First-principles data

* MgAl2O4 spinel (Fd-3m), on the r2SCAN structure: DD-r2SCANH computed least direct gap 9.30 eV
* NaCl-type BaS: optB86b-vdW computed least direct gap 2.25 eV; vs experiment: smallest direct gap = 3.94 eV (NaCl structure, 2 K, at X)
* In4(P2S6)3 (P21/c, #14): HSEsol computed least direct gap 2.61 eV
* RuIn3 (P42/mnm, #136), using the r²SCAN-relaxed structure: G0W0@r2SCAN computed least direct gap 0.90 eV
* chalcopyrite LiInTe2: DFT (r2SCAN) computed least direct gap 1.91 eV; vs experiment: band gap = 1.46 eV (chalcopyrite)
* SbF3 (Ama2): PBE0 computed least direct gap 6.94 eV
* LiBaF3 (Pm-3m, #221): HSE06+D3 computed least direct gap 8.80 eV; vs experiment: band gap = 9.8 eV
* senarmontite (Sb2O3): rVV10 computed least direct gap 3.08 eV; vs experiment: Sb2O3 (Pccn): band gap = 3.32 eV (powder, UV-Vis diffuse reflectance)